DFT results

1. MoReS4 in P-6m2, at 1 GPa: DFT (PBEsol) DOS within ~0.2 eV of E$_F$ 0.529 states/eV per atom
2. trigonal Ga$_2$NAs in #156: DFT-LDA DOS within ~0.2 eV of E$_F$ 0.141 states/eV per atom
3. rhombohedral ordered Zr$_{0.5}$Ti$_{0.5}$N in #166, lattice fixed to that of ZrMoN$_2$: DFT (PBEsol) DOS within ~0.2 eV of E$_F$ 0.397 states/eV per atom
4. monoclinic IrCoGeSi in #4, under uniaxial strain of +1.5% in the [100] direction: LAK (remark: doubtful) DOS within ~0.2 eV of E$_F$ 0.214 states/eV per atom
5. TaOS in Pmn21: DFT (PBE) DOS within ~0.2 eV of E$_F$ 0.438 states/eV per atom
6. orthorhombic VNbS$_4$ in #65, +3% (001) biaxial strain: DFT (PBE) DOS within ~0.2 eV of E$_F$ 0.687 states/eV per atom, spin polarization near the Fermi level 29.56 %, max. atomic spin moment m$_s$ 0.996 Bohr magnetons, total energy per atom referenced to zero strain 18.91 meV per atom, mean in-plane stress σ$_∥$ (positive = tensile) 5.110 GPa
7. HfZrSn$_2$Se$_8$, 2D slab: DFT (PBEsol) DOS within ~0.2 eV of E$_F$ 0.190 states/eV per atom
8. Heusler FeCo2Ge in Fm-3m, at 10 GPa: DFT (r2SCAN) (remark: doubtful) DOS within ~0.2 eV of E$_F$ 0.163 states/eV per atom, spin polarization near the Fermi level 80.24 %
9. hexagonal V$_6$BiSb in #187, (11-20) in-plane biaxial strain of +3%, no out-of-plane cell relaxation: DFT (PBE) DOS within ~0.2 eV of E$_F$ 0.838 states/eV per atom, total energy per atom referenced to zero strain 22.46 meV per atom, mean in-plane stress σ$_∥$ (positive = tensile) 7.365 GPa
10. tetragonal CaRuO$_2$Se in #123, under 15 GPa pressure: DFT (PBE) DOS within ~0.2 eV of E$_F$ 0.511 states/eV per atom, spin polarization near the Fermi level 11.72 %
11. monoclinic HfWN in #8: rSCAN DOS within ~0.2 eV of E$_F$ 0.310 states/eV per atom
12. tetragonal VO$_2$ in #136, lattice fixed to that of SnO$_2$: DFT (PBEsol) DOS within ~0.2 eV of E$_F$ 1.066 states/eV per atom, spin polarization near the Fermi level 100 %, max. atomic spin moment m$_s$ 1.160 Bohr magnetons
13. B2 ScCd in Pm-3m, at 1 GPa: DFT (PBEsol) DOS within ~0.2 eV of E$_F$ 1.055 states/eV per atom, average v$_F$ 3.340 10⁵ m/s
14. orthorhombic PtNiGe$_2$ in #26, -1.2% (001) biaxial strain: DFT (PBE) DOS within ~0.2 eV of E$_F$ 0.309 states/eV per atom, total energy per atom referenced to zero strain 2.173 meV per atom, mean in-plane stress σ$_∥$ (positive = tensile) -1.795 GPa
15. hexagonal TiCoSi in #189, +1% (0001) biaxial strain: DFT (PBEsol) DOS within ~0.2 eV of E$_F$ 0.796 states/eV per atom, total energy per atom referenced to zero strain 3.035 meV per atom
16. monoclinic PtPdNi$_2$Ge$_4$ in #6, -3.6% [010] uniaxial strain, lateral dimensions fixed: DFT (PBEsol) DOS within ~0.2 eV of E$_F$ 0.316 states/eV per atom, uniaxial tensile stress (negative in compression) -7.719 GPa
17. trigonal AlB$_3$N$_2$P$_2$ in #156, under 0.5 GPa pressure: PBE+D3(BJ) DOS within ~0.2 eV of E$_F$ 0.157 states/eV per atom
18. ZrTi2N3 in Immm, +0.5% biaxial strain in the (010) plane: AM05 DOS within ~0.2 eV of E$_F$ 0.419 states/eV per atom
19. orthorhombic Mn$_2$FeCo in #25, under uniaxial strain of +1% in the [001] direction: DFT (r2SCAN) (remark: doubtful) DOS within ~0.2 eV of E$_F$ 1.094 states/eV per atom, average v$_F$ 2.821 10⁵ m/s
20. Ta2W3N5 in P-6m2, on the lattice of V2W3N5: DFT-LDA DOS within ~0.2 eV of E$_F$ 0.315 states/eV per atom
21. orthorhombic Ti$_3$NbSi$_2$Ge$_2$ in #47: DFT (r2SCAN) DOS within ~0.2 eV of E$_F$ 0.530 states/eV per atom
22. orthorhombic HfFeCoNi in #25: DFT (r2SCAN) DOS within ~0.2 eV of E$_F$ 0.638 states/eV per atom, average v$_F$ 2.937 10⁵ m/s, spin polarization near the Fermi level -54.48 %, max. atomic spin moment m$_s$ 2.878 Bohr magnetons
23. orthorhombic AuSn$_2$Sb$_2$ in #21, -2.25% [100] uniaxial strain, lateral dimensions fixed: DFT (PBEsol) DOS within ~0.2 eV of E$_F$ 0.480 states/eV per atom, total energy per atom referenced to zero strain 4.184 meV per atom, uniaxial tensile stress (negative in compression) -2.465 GPa
24. rhombohedral TaNbCN in #160, (10-10) in-plane biaxial strain of +2%, no out-of-plane cell relaxation: DFT (PBE) DOS within ~0.2 eV of E$_F$ 0.299 states/eV per atom, average v$_F$ 7.513 10⁵ m/s, total energy per atom referenced to zero strain 18.25 meV per atom, mean in-plane stress σ$_∥$ (positive = tensile) 12.48 GPa
25. MoAl in R-3m: PW91 DOS within ~0.2 eV of E$_F$ 0.666 states/eV per atom, average v$_F$ 5.624 10⁵ m/s
26. rhombohedral ordered Cd$_{0.8}$Zn$_{0.2}$O in #166, +0.8% (0001) biaxial strain: DFT-LDA (remark: doubtful) DOS within ~0.2 eV of E$_F$ 0.034 states/eV per atom
27. tetragonal BaSrRu$_2$O$_6$ in #123, -3% (001) biaxial strain: DFT-LDA DOS within ~0.2 eV of E$_F$ 0.880 states/eV per atom
28. rhombohedral CdCoO$_2$ in #166, +3.6% (0001) biaxial strain: DFT (PBE) (remark: doubtful: the average over energy may be far from the value at the Fermi level itself, and can even change the other way) DOS within ~0.2 eV of E$_F$ 1.141 states/eV per atom
29. cubic LiPd$_7$ in #225: LAK (remark: doubtful) DOS within ~0.2 eV of E$_F$ 1.220 states/eV per atom
30. L10 CoPt in P4/mmm: RPBE DOS within ~0.2 eV of E$_F$ 1.144 states/eV per atom, average v$_F$ 3.688 10⁵ m/s, spin polarization near the Fermi level -67.03 %, max. atomic spin moment m$_s$ 1.917 Bohr magnetons [observed: ordered moment = 1.7 μB (for Co, on a powder)]
31. cubic Fe$_7$Ni in #229, +1.6% (111) biaxial strain: DFT (PBE) DOS within ~0.2 eV of E$_F$ 0.886 states/eV per atom, spin polarization near the Fermi level -28.84 %, max. atomic spin moment m$_s$ 2.660 Bohr magnetons, total energy per atom referenced to zero strain 5.206 meV per atom, mean in-plane stress σ$_∥$ (positive = tensile) 4.918 GPa
32. tetragonal MgSnSTe in #123, under 0.5 GPa pressure: DFT (PBE) DOS within ~0.2 eV of E$_F$ 0.097 states/eV per atom